DFT results

compound; symmetry; expt.; method; remark; result
orthorhombic SrAuGa; Imm2, #44; -; r2SCAN meta-GGA; -; "calculated density 8.21 g/cm^3; energy above the convex hull of competing phases -19 meV atom⁻¹; cohesive energy 3.41 eV/atom; total DOS at the Fermi energy 0.49 per eV per atom"
tetragonal CaCo2O4; I4_1/a, #88; -; r²SCAN+U; -; "maximum on-site magnetic moment 1.79 μB; magnetization 0.00 T; energy gain of the FM state over the most stable alternative spin configuration -31 meV per magnetic atom"
tetragonal TlYTe4; P4/nbm, #125; -; r²SCAN+rVV10; -; average volume per atom 32.9 Å^3/atom
cubic Ca4SeS3; Pm-3m, #221; -; r2SCAN meta-GGA; -; average volume per atom 23.9 Å^3/atom
NaCl-type lanthanum antimonide; -; bulk modulus = 71.5 GPa (powder, high-pressure X-ray diffraction); DFT (PBEsol); -; K0 57 GPa
tetragonal BaLa2MnS5; I4/mcm, #140; ordered moment = 4.21 μB (for Mn, at 7 K, by neutron diffraction, on a powder); r2SCAN meta-GGA; -; "maximum on-site magnetic moment 3.99 μB; magnetization 0.00 T; energy gain of the FM state over the most stable alternative spin configuration -25 meV per magnetic atom"
orthorhombic dicobalt carbide (Co2C); Pnnm, #58; -; r2SCAN meta-GGA; the crystal is unstable; exothermicity of reaction with solid S 1.40 eV per S atom
orthorhombic Mn2FeB2; Cmmm, #65; -; r2SCAN meta-GGA; -; average volume per atom 9.1 Å^3/atom